Computed values

Q: What does rSCAN give for ZrTaFe2 (space group P4/mmm, No. 123)?
A: The calculated band gap is 0.00 eV.

Q: What does r2SCAN+rVV10 give for Sn3S5Se (space group P3m1, No. 156) (keeping the V3S5Se lattice)?
A: The calculated band gap is 0.00 eV.

Q: What does HISS+SOC give for NbAs2 (space group C2/m, No. 12) ((100) plane strained biaxially by -1.5%)?
A: The calculated band gap is 0.00 eV.
Experimentally, unstrained NbAs2 (C2/m) has a band gap of 0 eV (a metal, no gap).

Q: What does hybrid DFT (HSE06) give for WRu3Si4 (space group R3, No. 146) ([11-20], [1-100] shear strain component = +1.5%)?
A: The calculated band gap is 0.00 eV.

Q: What does mBEEF give for RhPtO2 (space group R-3m)?
A: The calculated band gap is 0.00 eV.

Task: estimate the TM result for Fe8Co2GaSn (space group I4/mmm, No. 139).
Answer: calculated band gap 0.00 eV

Q: What does LC-ωPBE give for zincblende AlP (space group F-43m, No. 216) ([111] axis strained uniaxially by +1.2%)?
A: The calculated band gap is 6.72 eV.
As measured, unstrained AlP (zincblende, F-43m) has a band gap of 2.45 eV (298 K, indirect).

Task: estimate the rVV10 result for Ca3Sb2S4Te2 (space group R-3m, No. 166) ((0001) plane strained biaxially by +1.5%).
Answer: calculated band gap 0.84 eV

Q: What does rev-vdW-DF2 give for Zr2V3Ir (space group R-3m, No. 166)?
A: The calculated band gap is 0.00 eV.

Q: What does hybrid DFT (HSE06) give for YPd5Ga (space group P4/mmm, No. 123)?
A: The calculated band gap is 0.00 eV.

Q: What does hybrid DFT (HSE06) give for Ba4Ca2HfO8 (space group I4/mmm, No. 139)?
A: The calculated band gap is 4.04 eV.

Q: What does OFR2 give for W7Ir (space group Pm-3)?
A: The calculated band gap is 0.00 eV.

Task: estimate the DFT (PBEsol) result for MgRuO4 (space group Pnc2) (-0.8% biaxial strain in the (001) plane).
Answer: calculated band gap 0.00 eV

Task: estimate the BEEF-vdW result for K6B2As3P (space group P1).
Answer: calculated band gap 1.32 eV

Task: estimate the hybrid DFT (HSE06) result for ZnTe (space group F-43m).
Answer: calculated band gap 2.15 eV
Experimentally, ZnTe (F-43m) has a band gap of 2.3 eV (zincblende).

Q: What does HSEsol give for half-Heusler ScAuSn (space group F-43m) (at 2 GPa)?
A: The calculated band gap is 0.31 eV.